C12H12CrO6 (R3): calculated and measured properties

Volume: calculated: r2SCAN+D3(BJ) 9.644 Å³/atom; rVV10 9.642 Å³/atom; PET-OMAD-S+D3(BJ) (machine-learned potential) 9.764 Å³/atom; r2SCAN+rVV10 9.5 Å³/atom; HSE06+D3(BJ) 9.963 Å³/atom; DFT-LDA 8.989 Å³/atom | expt.: 10.30 Å³/atom (293 K, diffraction)
Lattice constant a: calculated: r2SCAN+D3(BJ) 12.35 Å | expt.: 12.698 Å (293 K, diffraction)